Computed values

In the lab, Sr2AlTaO6 (Fm-3m) at ambient pressure shows a = 7.795 Å (polycrystal). HSE06 gives cubic double perovskite strontium aluminum tantalate (at 10 GPa) an a-axis lattice constant of 7.661 angstrom, a theoretical density of 7.077 g/cm³, a mean nearest-neighbour distance of 2.050 angstrom, a shortest Sr nearest-neighbour distance of 2.709 angstrom, a distance from strontium to the furthest atom in its first coordination sphere of 2.709 angstrom and a volume change of -4.674 %.
HSE06 predicts that LiIn2SbTe2 [I-4m2] has an a-axis lattice constant of 4.560 angstrom, a unit cell dimension c of 19.48 angstrom, a theoretical density of 5.030 g/cm³, a mean nearest-neighbour distance of 2.785 angstrom, a shortest Li nearest-neighbour distance of 2.756 angstrom and a distance from lithium to the furthest atom in its first coordination sphere of 2.756 angstrom.
When BaZnTe2O7 (Ama2) is measured, a = 5.55, b = 15.316, c = 7.31 Å (296 K, diffraction, on the paper's own axes). HSE06 gives BaZnTe2O7 [No. 40] ((001) biaxial strain, ε = -2%) an a-axis lattice constant of 5.439 angstrom, a b-axis lattice constant of 15.21 angstrom, a unit cell dimension c of 7.368 angstrom, a theoretical density of 6.209 g/cm³, a mean nearest-neighbour distance of 1.977 angstrom and a shortest Ba nearest-neighbour distance of 2.776 angstrom.
r2SCAN predicts that V4Ru6ZnIn [No. 139] (remark: doubtful: the k-mesh, or the interpolation on it, may be too coarse) has an a-axis lattice constant of 4.247 angstrom and a unit cell dimension c of 18.51 angstrom.